Calculated properties

compound & symmetry & system & experimental value & method & remark & total magnetic moment per atom [μB per atom] \\
\hline
CoAgAl & P3m1 & +2.4% biaxial strain in the (0001) plane, other dimensions held & - & DFT (PBE) & - & 0.36 \\
LiVSe2 & R-3m & - & - & DFT (PBE) & - & 0.50 \\
Pb2CuTeO6 & I4/m & - & - & DFT (PBEsol) & - & 0.10 \\
LaTi2NbO7 & Cmcm & - & - & optB88-vdW & - & 0.16 \\
Co7GeSi & P3m1 & at 6 GPa & - & DFT (PBE) & - & 0.95 \\
CrTi2HfN4 & Pmmm & +2% biaxial strain in the (001) plane & - & rSCAN & - & 0.26 \\
Sr3HfMn2O9 & P4mm & -0.75% biaxial strain in the (001) plane & - & HSE06 hybrid DFT & - & 0.00 \\
FePt2Ni9 & P4/mmm & - & - & LDA (VWN) & - & 0.74 \\
Cs2Ni3PbF12 & R-3m & - & - & r2SCAN meta-GGA & - & 0.11 \\
VFeC & P3m1 & - & - & r2SCAN meta-GGA & - & 0.61 \\
Ge2VBiS5 & P3m1 & at 6 GPa & - & DFT-LDA & - & 0.22 \\
CrZrO3 & Pnma & - & - & r2SCAN meta-GGA & not the ground state & 0.80 \\
PdFe3 & Cmmm & - & - & DFT (PBEsol) & - & 2.08 \\
VC & P-6m2 & -1% biaxial strain in the (0001) plane & - & WC & - & 0.30 \\
MnO2 & P42/mnm & on the lattice of TcO2 & - & DFT (PBEsol) & - & 0.99 \\
NiO & Fm-3m & - & - & LAK & not the ground state & 1.00 \\
Tl2ZnCrF7 & Ima2 & - & - & PBE+U & - & 0.27 \\
BaMn4O8 & R-3m & - & - & WC & - & 0.77 \\
CaMnBi2 & P4/nmm & +3.6% biaxial strain in the (100) plane, other dimensions held & - & DFT-LDA & - & 0.00 \\
BiVSe4 & Cmmm & on the lattice of BiNbSe4 & - & revPBE & - & 0.06 \\
CrVAs2Cl2 & P-6m2 & - & - & rev-vdW-DF2 & - & 0.07 \\
Pt3Fe & Cmmm & - & Pt3Fe (disordered, Fm-3m): saturation moment per atom = 1 μB (disordered by plastic deformation, 24.9 at.% Fe) & DFT (PBEsol) & - & 1.00 \\
KLiMnO3 & Cmcm & - & - & PBE+U & - & 0.00 \\
Rb2CuCl4 & Cmce & +2% biaxial strain in the (001) plane & - & DFT (PBEsol) & - & 0.14 \\
Fe13Co3 & P4/mmm & - & - & DFT (PBE) & - & 2.35 \\
CuNiCrF6 & P321 & - & - & r2SCAN meta-GGA & - & 0.56 \\
NaFeZn3F9 & P-6c2 & - & - & r2SCAN meta-GGA & - & 0.29 \\
VHfCN & P4/mmm & +1% biaxial strain in the (001) plane & - & DFT (PBE) & doubtful & 0.08 \\
NbW2ReSe8 & P3m1 & +4.5% shear strain between [11-20] and [1-100] & - & PBE+D3(BJ) & - & 0.04 \\
LaCo2As2 & I4/mmm & - & net moment = 0.176 μB/atom (with 1.98 Co atoms per formula unit, at 10 K, from the magnetisation in a field, on a polycrystal) & DFT (PBE) & - & 0.33 \\
CoAg2Cu2 & R3m & - & - & DFT (PBE) & - & 0.33 \\
Ba5V3Ni2O15 & P-3m1 & - & - & r2SCAN meta-GGA & - & 0.12 \\